Within BLYP, In2NiY in Cmcm is found to have a density of electronic states g(E) within roughly 0.4 eV on either side of the Fermi level of 0.546 states/eV per atom. Within revPBE0, B-Ta2O5 in C2/c is found to have a calculated largest gap near EF of 5.531 eV and a calculated occupied-unoccupied gap of 5.531 eV. Experimentally, Ta2O5 (Amm2) has a band gap of 4.0 eV (powder, diffuse reflectance). Neutral interstitial magnesium in AlCuMg3PdY3 in P3 (27-atom cell, chemical potentials of the pure elements) was studied in GGA-PBEsol, where its formation enthalpy equals 1.5 eV. Within HSE, ClPd12Se15 in Pm is found to have a density of electronic states g(E) within roughly 0.4 eV on either side of the Fermi level of 0.373 states/eV per atom. AlGa4Y in Pmma was studied in GGA-PBEsol, where its density of electronic states g(E) within roughly 0.4 eV on either side of the Fermi level equals 0.367 states/eV per atom. The (001) surface of Au2Ag3 in Immm (21.5 Å film) was studied in DFT-LDA (remark: doubtful: it includes the strain energy of another functional's geometry), where its γ_surf equals 1.3 J/m2. CdMg2O3(010) surface in Cc (film thickness 15.1 Å) was studied in r²SCAN, where its CBM depth below vacuum equals 3.5 eV. Within r²SCAN, a neutral niobium-on-molybdenum antisite defect (next to 6 As) in As6Mo3Nb in Cm (30-atom cell, chemical potentials of the pure elements) is found to have a formation enthalpy of -0.4 eV. Within r²SCAN, a neutral boron-on-nickel antisite defect in BMg2Ni3 in R-3m (24-site supercell) is found to have a density of electronic states g(E) within roughly 0.4 eV on either side of the Fermi level of 0.390 states/eV per atom. The (010) surface of SnGeTe2 in Cm (8.6 Å film) was studied in HSE, where its ionization potential (IP) equals 4.7 eV. A substitutional manganese impurity at the aluminum site in B8 aluminium arsenide (on 1 of 18 sublattice sites) was studied in rMS-RPBEl, where its spin polarization around the Fermi energy equals 18.73 %, its total spin moment ms of the cell equals 3.498 Bohr magnetons and its largest atomic spin magnetic moment equals 3.718 Bohr magnetons. Ag4Be2GeSiTe8 in Amm2 was studied in PET-OMat-S (machine-learned potential), where its incompressibility equals 44 GPa.